DFT results

compound	space group	system	experimental value	theory	average volume per atom [Å^3/atom]
rhombohedral K2InScI6	R3, no. 146	-	-	r2SCAN meta-GGA	44.8
orthorhombic Mg2Lu3In	Cmmm, no. 65	-	-	r2SCAN meta-GGA	25.1
rhombohedral PbZrN2	R-3m, no. 166	-	-	vdW-DF3-opt2	14.7
rhombohedral Zn4Hg3Se3Te4	R3m, no. 160	+1% equibiaxial strain in (0001)	-	SG4	28.5
Zn2GeO4	R-3	-	volume 13.41 Å³/atom (diffraction)	B3LYP	13.7
monoclinic SnPt2Se6	C2/m, no. 12	-	-	rev-vdW-DF2	23.5
tetragonal In2BiP	P-4m2, no. 115	-	-	DFT-LDA	30.7
monoclinic V2FeCo3	C2, no. 5	+4.5% equibiaxial strain in (001)	-	GGA-PBEsol	11.6
trigonal ordered Hf0.5Ti1.5Sn	P-3m1, no. 164	-	-	GGA-PBEsol	18.6
cubic NaAu3MnTe4	P-43m, no. 215	-	-	GGA-PBEsol	29.3
orthorhombic ordered Mo0.5W0.5Ge2	Cmmm, no. 65	-	-	r2SCAN meta-GGA	15.1
orthorhombic BaMg2LaFe	Imma, no. 74	Imma atomic arrangement	-	GGA-PBEsol	27.1
Pt8Al	I4/mmm	-3% uniaxial strain along [001]	-	GGA-PBEsol	14.8
trigonal BaSrRh2O6	P3m1, no. 156	+3.6% equibiaxial strain in (0001)	-	GGA-PBEsol	14.7
tetragonal KNaTl2Cl8	I-4, no. 82	-2% uniaxial strain parallel to [100]	-	r2SCAN meta-GGA	28.4
TiNbW2Al12	Pmmm	+0.5% uniaxial strain along [100]	-	HSE06 hybrid DFT	15.2
ZrTiN2	C2	-1.5% biaxial strain in the (010) plane	-	r2SCAN meta-GGA	10.6
orthorhombic Nb3Ta2W3	Immm, no. 71	-	-	HSE06 hybrid DFT	17.0
cubic BaYPt4	F-43m, no. 216	-	-	MACE-MPA-0 (machine-learned potential)	20.4
tetragonal ordered SrTe0.25Se0.75	I4/mmm, no. 139	-	-	r2SCAN meta-GGA	32.7
gahnite (ZnAl2O4)	-	-	volume 9.44 Å³/atom (diffraction)	GGA-PBEsol	9.5
trigonal Hf2Ni4ZnAl	P-3m1, no. 164	-	-	HSE06 hybrid DFT	14.2
tetragonal Pb2NbTaO6	P4/mmm, no. 123	at 12 GPa	-	r2SCAN meta-GGA	12.7
tetragonal Lu3PtAu2	P4/mmm, no. 123	-	-	DFT-LDA	19.8